Computed values

Measurements on ScAs (Fm-3m) find a volume of 20.39 Å³/atom (diffraction). DFT (r2SCAN) predicts that ScAs (P6$_{3}$/mmc, #194) has a volume of 20.9 Å³/atom.
DFT (r2SCAN) gives ZrTiN (Cmmm, #65) a volume of 14.2 Å³/atom.
DFT (r2SCAN) predicts that LiTi2Ga (Fm-3m) has a volume of 15.7 Å³/atom.
r2SCAN+rVV10 gives CsAs$_{3}$O$_{5}$ (P2$_{1}$/c, #14) a volume of 19.2 Å³/atom.
In experiments on SnNb2O6 (C2/c), the volume is 12.87 Å³/atom (diffraction). DFT (r2SCAN) gives foordite SnNb$_{2}$O$_{6}$ a volume of 13.0 Å³/atom.
DFT (r2SCAN) predicts that Sm2ThAlC (P4/mmm) has a volume of 25.4 Å³/atom.
rev-vdW-DF2 gives Ge2TeSe (R3m) a volume of 25.4 Å³/atom.
r2SCAN+rVV10 gives Sc$_{2}$RhBr$_{2}$ (I4/mmm, #139) a volume of 21.2 Å³/atom.
DFT (r2SCAN) predicts that K$_{3}$AgCl$_{4}$ (Pmm2, #25) has a volume of 28.6 Å³/atom.
DFT (r2SCAN) gives YbYInH$_{2}$ (I4mm, #107) a volume of 17.6 Å³/atom.
Experimentally, YPO4 (I41/amd) has a volume of 11.87 Å³/atom (diffraction). DFT (r2SCAN) predicts that YPO$_{4}$ (Cmcm, #63) has a volume of 12.1 Å³/atom.
r2SCAN+D4 gives C$_{2}$H$_{4}$O$_{2}$N$_{2}$ (P$\bar{1}$, #2) a volume of 8.2 Å³/atom.
r2SCAN+rVV10 predicts that MoO$_{3}$·H$_{2}$O (P1, #1) has a volume of 10.9 Å³/atom.
DFT (r2SCAN) predicts that Ti$_{2}$B$_{2}$N (R$\bar{3}$m, #166) has a volume of 8.9 Å³/atom.
In the lab, Cs2Se3 (Cmc21) shows a volume of 37.86 Å³/atom (diffraction). r2SCAN+rVV10 gives Cs2Se3 (Cmc21) a volume of 37.0 Å³/atom.
DFT (r2SCAN) gives BaCuIrS3 (Cmcm) a volume of 19.7 Å³/atom.